r2SCAN meta-GGA run on Mn6Sn2CN in C2/m (remark: doubtful) finished: V/N = 14.0 Å³/atom
DFT (PBEsol) run on ScNbO4 in Cmmm finished: V/N = 11.8 Å³/atom
r2SCAN meta-GGA run on CoRu5Ni2Cu6 in Amm2 finished: V/N = 12.1 Å³/atom
DFT (PBEsol) run on CrMnRuAs in F-43m (remark: doubtful) finished: V/N = 12.6 Å³/atom
r2SCAN+D3(BJ) run on TiNb2Mo3 in Amm2 finished: V/N = 16.2 Å³/atom
r2SCAN meta-GGA run on B3 beryllium selenide finished: V/N = 17.2 Å³/atom
N12 run on strontium tellurate (SrTeO4) in C2/c finished: V/N = 14.2 Å³/atom; vs experiment: SrTeO4 (Pbcn): volume 15.40 Å³/atom (295 K, diffraction)
PET-OMat-S (machine-learned potential) run on Ir2Co4Pt in C2 finished: V/N = 12.6 Å³/atom
DFT (PBEsol) run on Ti3Ta2C4 in C2/m finished: V/N = 11.3 Å³/atom
OFR2 run on LaRu2Al2B in P4/mmm finished: V/N = 16.6 Å³/atom; vs experiment: volume 16.73 Å³/atom (295 K, diffraction)
DFT (PBEsol) run on Y2Pt2In3 in C2/m finished: V/N = 21.6 Å³/atom
DFT (PBEsol) run on Fe2Sc4SiGe3 in Cm finished: V/N = 16.3 Å³/atom
r2SCAN+SOC run on BaPdO3 in C2/m finished: V/N = 14.9 Å³/atom
SevenNet-0+D3(BJ) (machine-learned potential) run on Mg4SiGeO8 in F-43m finished: V/N = 9.8 Å³/atom
r2SCAN meta-GGA run on Ac4Cu4O4SeS3 in I4mm finished: V/N = 18.5 Å³/atom
DFT (PBEsol) run on SrPtIn4 in Cmcm finished: V/N = 24.0 Å³/atom